orthorhombic gallium(III) arsenide (space group Pnnm, orthorhombic) was studied in r²SCAN, where its density equals 5.20 g/cm³, its energy above competing phases equals 39 meV/atom and its cohesive energy equals 3.27 eV/atom. Experiment gives GaAs (F-43m) a cohesive energy of 3.34 eV per atom (with the zero-point energy taken out). Experiment gives GaAs (zincblende, F-43m) a density of 5.32 g/cm³ (300 K).
Within GGA-PBEsol, monoclinic Pd5B2 (space group C2/c, monoclinic) is found to have a density of 10.82 g/cm³, an energy above competing phases of -5 meV/atom and a states at Fermi level of 0.33 per eV per atom. Measurements on Pd5B2 (C2/c) find a density of 10.684 g/cm³ (X-ray).
Within r²SCAN+rVV10, cubic Rb2NaGdH6 (space group Fm-3m, cubic) is found to have a density of 3.23 g/cm³, an energy above competing phases of 113 meV/atom and a cohesive energy of 2.45 eV/atom.
Within r²SCAN, monoclinic Rb6Ta5V5O28 (space group Cm, monoclinic) is found to have a density of 5.66 g/cm³, an energy above competing phases of 20 meV/atom and a cohesive energy of 6.09 eV/atom.
Within r²SCAN, orthorhombic IrCu3 (space group Pnma, orthorhombic) is found to have a density of 12.87 g/cm³, an energy above competing phases of 32 meV/atom, a cohesive energy of 4.67 eV/atom and a states at Fermi level of 0.41 per eV per atom.
trigonal Sm6Ge2RuS14 (space group P3, trigonal) was studied in r²SCAN, where its density equals 5.30 g/cm³ and its energy above competing phases equals 1 meV/atom.
Sc6Hf4C8Sb (space group P2/m) was studied in r²SCAN, where its density equals 6.87 g/cm³, its energy above competing phases equals 22 meV/atom, its cohesive energy equals 6.81 eV/atom and its states at Fermi level equals 0.17 per eV per atom.
Within r²SCAN, tetragonal Fe6Sn2N (space group I4/mmm, tetragonal) is found to have a density of 8.43 g/cm³, an energy above competing phases of 139 meV/atom, a cohesive energy of 4.27 eV/atom and a states at Fermi level of 0.50 per eV per atom.
Within r²SCAN, In3N (space group Pm-3m) is found to have a density of 5.62 g/cm³, an energy above competing phases of 844 meV/atom, a cohesive energy of 2.20 eV/atom and a states at Fermi level of 0.51 per eV per atom.
trigonal Th6Zn3Ga2Al2Si7 (space group P3m1, trigonal) was studied in r²SCAN, where its density equals 7.76 g/cm³, its energy above competing phases equals 55 meV/atom, its cohesive energy equals 4.84 eV/atom and its states at Fermi level equals 0.55 per eV per atom.
Within r²SCAN, tetragonal MgCdZnF6 (space group P4_2nm, tetragonal) is found to have a density of 4.68 g/cm³, an energy above competing phases of 29 meV/atom and a cohesive energy of 4.00 eV/atom.
Within r²SCAN+rVV10, orthorhombic TaNi2Te2 (space group Pnma, orthorhombic) is found to have a density of 9.30 g/cm³, an energy above competing phases of 3 meV/atom, a cohesive energy of 5.02 eV/atom and a states at Fermi level of 0.47 per eV per atom.
monoclinic VSbO5 (space group C2/c, monoclinic) was studied in r²SCAN, where its density equals 4.16 g/cm³, its energy above competing phases equals -35 meV/atom and its cohesive energy equals 5.04 eV/atom.
hexagonal LiTaMo3S8 (space group P6_3/mmc, hexagonal) was studied in r²SCAN, where its density equals 5.07 g/cm³, its energy above competing phases equals -20 meV/atom and its cohesive energy equals 4.99 eV/atom.
Within r²SCAN+rVV10, tetragonal Pt6Si (space group P4/mmm, tetragonal) is found to have a density of 18.64 g/cm³, a cohesive energy of 6.24 eV/atom and a states at Fermi level of 0.741 per eV per atom.
tetragonal InTi4NbO4Te2 (space group P4/mmm, tetragonal) was studied in GGA-PBEsol, where its density equals 5.93 g/cm³, its energy above competing phases equals 79 meV/atom and its states at Fermi level equals 0.39 per eV per atom.